Calculated properties

| compound | space group | case | method | result | experimental value |
|---|---|---|---|---|---|
| RbSnTe2 | No. 140 | - | r2SCAN meta-GGA | lattice constant a 8.938 Å; lattice constant c 7.540 Å; density 5.066 g/cm³; mean distance to the nearest neighbour 3.153 Å | - |
| Mg6MnAs2 | P-62m | +1.5% uniaxial strain along [0001] | GGA-PBEsol | lattice constant a 7.132 Å; lattice constant c 4.045 Å; density 3.268 g/cm³; mean distance to the nearest neighbour 2.763 Å; shortest distance from As to its first shell of neighbours 2.700 Å; longest distance from As to its first shell of neighbours 2.966 Å | - |
| BiO3Sr | No. 14 | +1.5% (010) biaxial strain | r2SCAN meta-GGA | lattice constant a 6.047 Å; lattice constant b 6.060 Å; lattice constant c 10.54 Å; density 7.232 g/cm³; mean distance to the nearest neighbour 2.235 Å; shortest distance from Bi to its first shell of neighbours 2.133 Å | BiO3Sr (P21/c): a = 5.948 Å (diffraction refinement in P21/n, on the paper's own axes) |
| C28H12F4N4O2S2 | P-1 | at 3 GPa | r²SCAN+D3(BJ) | lattice constant a 6.459 Å; lattice constant b 7.544 Å; lattice constant c 11.24 Å; density 1.925 g/cm³; mean distance to the nearest neighbour 1.235 Å; shortest distance from N to its first shell of neighbours 1.156 Å | C28H12F4N4O2S2 (P-1): a = 7.971, b = 11.72, c = 7.066 Å (single crystal, 298 K, single-crystal X-ray diffraction, on the paper's own axes) |